compound  space group  case  functional  average volume per atom [Å^3/atom]  expt.
Ti$_{4}$Au$_{4}$N$_{3}$  P4/mmm, no. 123  -  r²SCAN  13.9  -
Pt$_{4}$ZnSn$_{7}$  P$\bar{4}$3m, no. 215  -  BEEF-vdW  23.2  -
AgUO$_{2}$(BO$_{3}$)  Pbcm, no. 57  -  r²SCAN  13.5  -
CaBiMgO$_{2}$(AsO$_{4}$)  Pnma, no. 62  -  PBE0  14.3  -
Ca$_{3}$BiBO$_{3}$  P6$_{3}$/mmc, no. 194  -  r²SCAN  18.6  -
ZnH(OH)  Cmc21  -  r2SCAN+rVV10  10.4  -
Mn$_{6}$Ni$_{16}$Si$_{7}$ G-phase  -  -  r²SCAN  11.6  volume = 11.96 Å³/atom (diffraction)
Ga$_{3}$Sb$_{17}$  Cm, no. 8  -  r2SCAN+rVV10  29.9  -
Na2TiS3  C2/m  -  r2SCAN+rVV10  19.2  -
CsMgBeAl7V2O18  R3m  -  r²SCAN  11.6  -
Co$_{12}$Ni$_{12}$IrAu$_{8}$  P$\bar{3}$, no. 147  -  r²SCAN  12.5  -
gallium arsenide (GaAs)  Pnnm, no. 58  -  r²SCAN  23.1  GaAs (F-43m): volume = 22.59 Å³/atom (diffraction)
La$_{16}$Ni$_{8}$O$_{33}$  P$\bar{4}$, no. 81  -  r2SCAN+U  13.4  -
PaGe  Fm$\bar{3}$m, no. 225  -  r²SCAN  24.9  -
BaCu$_{2}$Te$_{2}$  Pnma, no. 62  -  HSE06+D3  24.4  -
BaB6O10  P213  -  r²SCAN  12.0  -
Y2Bi2O7  C2221  -  r²SCAN  14.3  -
PtAuSn2  P-3m1  -  r2SCAN+rVV10  21.2  -
InGaTe$_{3}$  Cm, no. 8  -  r²SCAN  34.7  -
AgTl2Pb2  P4bm  no spin  r²SCAN  28.6  -
Ti4Pt2B9  P3m1  -  r²SCAN  9.5  -
Ti$_{8}$SbSi$_{15}$O$_{47}$F  P1, no. 1  -  r2SCANh  11.9  -
LiMo$_{3}$O$_{2}$N$_{2}$  P2$_{1}$/m, no. 11  -  r²SCAN  9.6  -
Mn$_{2}$Ti$_{2}$F$_{15}$  P2$_{1}$, no. 4  -  r2SCAN+U+rVV10  13.6  -
ScZr$_{2}$Co  Pnma, no. 62  -  r²SCAN  20.2  -
Ta4Rh7Pt9  P4/mmm  -  r²SCAN  15.0  -
Hf$_{3}$Ni$_{4}$Si$_{4}$  Immm, no. 71  -  r²SCAN  13.8  -
Na2RhF6  P-31m  -  r²SCAN  13.0  -
TiO2  Imma  -  r2SCAN+U  16.8  TiO2 (P42/mnm): volume = 10.40 Å³/atom (diffraction)
AgPtO3  Cmcm  -  r2SCANh  11.7  -
MoGa$_{31}$Sn$_{7}$Sb$_{16}$Te$_{8}$Se  Cm, no. 8  -  r2SCAN+rVV10  28.9  -
Tl(OH)F2  C2  -  r2SCAN+rVV10  12.3  -